crystal & symmetry & case & method & remark & result & experiment \\
\hline
rhombohedral ZnSnO$_{3}$ (zinc tin trioxide) & R32, no. 155 & -2.4% biaxial strain in the (0001) plane & rigid-ion Morse (force field) & - & energy difference ΔE with respect to the unstrained lattice 13.29 meV per atom; average in-plane stress (tensile positive) -8.240 GPa & - \\
monoclinic In$_{3}$AlP$_{2}$As$_{2}$ & Cm, no. 8 & - & vdW-DF-C09 & - & calculated E$_{g}$^dir 0.555 eV & - \\
Co2PBr & P-6m2 & - & GGA-PBEsol & - & minimum optical phonon frequency ω$_{min}$ at the Γ point (imaginary modes negative) 55.26 cm^-1 & - \\
trigonal NaAgCl$_{2}$ & P3m1, no. 156 & - & vdW-DF2 & - & formation enthalpy -1.51 eV per atom & - \\
tetragonal BaSrRu$_{2}$O$_{6}$ & P4/mmm, no. 123 & - & LAK & - & magnetic moment per atom 0.42 μ_B/atom & - \\
Li8HfO6 & R-3 & - & rSCAN & - & hole effective mass (harmonic mean over directions) 1.231 m0 & - \\
kieserite-type MgH$_{2}$SeO$_{5}$ & - & - & GGA-PBEsol & without LO-TO splitting & top zone-centre optical mode 3060 cm^-1 & - \\
cubic Fe$_{6}$ZnO$_{8}$ & Fm$\bar{3}$m, no. 225 & - & PBE+U & - & magnetic moment per atom 1.47 μ_B/atom & - \\
monoclinic Hg$_{4}$Te$_{2}$SeS & Cm, no. 8 & on the lattice of In4Te2SeS & GGA-PBEsol & - & average nearest-neighbor distance 2.509 Å; average distance from the Hg site to its first coordination shell 3.441 Å & - \\
rhombohedral potassium metaniobate & - & +1.6% biaxial strain in the (0001) plane, other dimensions held & GGA-PBEsol & - & calculated E$_{g}$ 2.58 eV & - \\
CdZnSeTe & P3m1 & - & HSEsol & - & calculated E$_{g}$ 1.38 eV & - \\
6H-carborundum & - & started as P63mc (form 2) & MACE-MPA-0 (machine-learned potential) & - & total energy with respect to the P3m1 structure 0.20 meV per atom & - \\
orthorhombic In$_{4}$GaAs$_{5}$ & Imm2, no. 44 & - & PET-OMAD-S (machine-learned potential) & - & Θ$_{D}$ (elastic) 240.6 K & - \\
zinc-blende SnGe & - & - & DFT-LDA & - & total energy with respect to the P$\bar{3}$m1 structure -93.99 meV per atom & - \\
GaBAsSb & Pmm2 & - & DFT-LDA & - & volume 19.7 Å³/atom & - \\
BaCa2Sn3O9 & P4/mmm & - & GGA-PBE & - & volume 13.7 Å³/atom & - \\
hexagonal Mg$_{5}$Ni$_{9}$P$_{7}$ & P$\bar{6}$, no. 174 & - & GGA-PBE & - & volume 13.0 Å³/atom & - \\
defect chalcopyrite CdAl2Te4 & I-4 & -3% biaxial strain in the (001) plane & RPBE+D3 & - & hole effective mass (harmonic mean over directions) 0.281 m0 & - \\
tetragonal SrTiO$_{3}$ (strontium titanium oxide) & P4mm, no. 99 & - & GW (G0W0@PBE) & - & calculated E$_{g}$^dir 3.786 eV & SrTiO3 (perovskite, Pm-3m): smallest direct gap = 3.75 eV (ellipsometry) \\
tetragonal CoCuAl$_{2}$ & P4/mmm, no. 123 & - & GGA-PBE & - & D(E) averaged from about 0.2 eV below to about 0.2 eV above E$_{F}$ 0.329 states/eV per atom; ⟨v$_{F}$⟩ 6.244 10⁵ m/s; spin polarization near E$_{F}$ 7.16 %; largest atomic spin magnetic moment 0.556 μB & - \\
ZrSn$_{3}$S$_{8}$ & - & atomically thin sheet, +2.4% biaxial strain in its plane & GGA-PBE & - & ionization potential 6.78 eV & - \\
tetragonal Li$_{2}$LuInO$_{4}$ & I$\bar{4}$m2, no. 119 & - & GGA-PBEsol & without LO-TO splitting & top zone-centre optical mode 522 cm^-1 & - \\
InGaSSe & - & atomically thin sheet, +2% uniaxial strain along a shortest lattice vector & GGA-PBE & - & effective mass of electrons 0.20 m0 & - \\
tetragonal SnO$_{2}$ (tin(IV) oxide) & I4/m, no. 87 & +0.8% uniaxial strain along [001] & rigid-ion Morse (force field) & - & volume 15.1 Å³/atom & unstrained SnO2 (P42/mnm): volume = 11.91 Å³/atom (diffraction) \\